DFT results

GGA-PBEsol run on Cu2CoPtAl4 in #65, under biaxial strain of +2% in the (100) plane finished: magnetic moment per atom = 0.0 μ_B/atom
GGA-PBEsol run on hexagonal BaCoO3 finished: magnetic moment per atom = 0.2 μ_B/atom
GGA-PBE run on Cr6Co16Ge7 in #225 finished: magnetic moment per atom = 0.8 μ_B/atom
r²SCAN run on NaCrSe2 in #166, under biaxial strain of +2% in the (0001) plane finished: magnetic moment per atom = 0.8 μ_B/atom; vs lab value: unstrained NaCrSe2 (R-3m): saturation moment per atom = 0.75 μB (single crystal, in a saturating field, 2 K, SQUID magnetometry)